compound & symmetry & case & experimental value & functional & remark & result \\
\hline
orthorhombic LaScO3 & Pnma & - & volume = 13.31 Å³/atom (diffraction) & HSE06 & - & volume per atom 13.2 Å3/atom \\
zircon-type HoO$_{4}$P & - & - & - & r²SCANh & - & C$_{33}$ 400 GPa; C$_{44}$ 83.0 GPa; C$_{66}$ 19.9 GPa \\
CsCl-type CsI & - & - & a = 4.56 Å (CsCl type) & r²SCAN+D4 & - & unit-cell edge length a 4.583 Å \\
claudetite I (As$_{2}$O$_{3}$) & - & - & formation enthalpy = -655.88 kJ/mol (claudetite, 298 K) & LDA & - & heat of formation -1.42 eV per atom \\
cubic Cd$_{2}$O$_{12}$S$_{3}$Tl$_{2}$ & - & - & a = 10.421 Å (295 K, diffraction) & vdW-DF2 & - & unit-cell edge length a 10.657 Å \\
LiMgO$_{4}$P & Pnma & - & - & HSE06+D3 & - & theoretical bandgap energy 7.84 eV \\
chalcopyrite As$_{2}$GeZn & - & - & formation enthalpy = -73.2 kJ/mol, or -0.19 eV/atom & RPBE & - & heat of formation -0.14 eV per atom \\
forsterite (Mg$_{2}$O$_{4}$Si) & - & - & formation enthalpy = -2178 kJ/mol (forsterite, 298 K) & revPBE & - & heat of formation -2.66 eV per atom \\
AuI & P4$_{2}$/ncm & - & volume = 32.48 Å³/atom (diffraction) & BLYP & it relaxed far from the starting structure & volume per atom 92.6 Å3/atom \\
zinc-blende AsIn & F-43m & - & formation enthalpy = -13.9 kcal/mol (298 K, hot-zone calorimetry) & optB86b-vdW & - & heat of formation -0.20 eV per atom \\
CeS & Fm-3m & - & bulk modulus = 82 GPa & PBE & - & bulk modulus B 77 GPa \\
MnPd & Pm-3m & - & - & SCAN & in its own antiferromagnetic order & net magnetization 0.00 μB/atom \\
C$_{2}$Cr$_{3}$ & Pnma & - & bulk modulus = 292 GPa (powder, synchrotron XRD in a diamond anvil cell to 44.5 GPa) & revPBE+D3 & - & bulk modulus B 346 GPa \\
rock-salt FRb & - & - & formation enthalpy = -132.8 kcal/mol (298 K) & MS2 & - & heat of formation -2.63 eV per atom \\
I$_{5}$Nb & P-1 & - & volume = 37.95 Å³/atom (diffraction) & PBE & - & volume per atom 46.5 Å3/atom \\
AlNTi$_{2}$ & P6$_{3}$/mmc & - & - & rVV10 & - & volume per atom 13.3 Å3/atom \\
body-centered cubic K & - & - & bulk modulus = 3.2 GPa (experimental value quoted from Kittel's table) & LDA & - & bulk modulus B 5 GPa \\
perovskite F$_{3}$MnRb & Pm-3m & - & - & PBEsol & - & μ$_{spin}$(Mn) 4.09 Bohr magnetons \\
Ruddlesden-Popper O$_{4}$Sr$_{2}$Ti & - & - & - & PBEsol, harmonic, on the crystal relaxed again in that & - & highest zone-center phonon frequency with LO-TO splitting 724 cm-1 \\
cubic Cu$_{3}$N & - & - & - & PBE & the highest polar mode's & transverse optical phonon frequency at the Γ point 626 cm-1 \\
cadmium thiogallate (CdGa$_{2}$S$_{4}$) & - & geometry: r2SCAN & band gap = 3.44 eV & HSE06 & - & theoretical bandgap energy 3.30 eV \\
B2 ClTl & - & - & shear modulus = 9 GPa, Young's modulus = 25 GPa, Poisson's ratio = 0.33, C11 = 40.1 GPa (single crystal), C12 = 15.3 GPa (single crystal) & rev-vdW-DF2 & - & aggregate shear modulus 11.5 GPa; effective isotropic Young modulus Y 30.2 GPa; Poisson's ratio of a randomly oriented polycrystal 0.316; C$_{11}$ 45.8 GPa; C$_{12}$ 18.3 GPa; C$_{13}$ 18.3 GPa \\
Se$_{4}$Sn$_{2}$Sr & Fdd2 & - & - & r²SCANh & it relaxed far from the starting structure & theoretical bandgap energy 2.12 eV \\
RbSn2Br5 & I4/mcm & on the r2SCAN+rVV10 structure & optical gap = 3.2 eV (powder, optical spectroscopy) & r²SCANh & - & theoretical bandgap energy 3.10 eV \\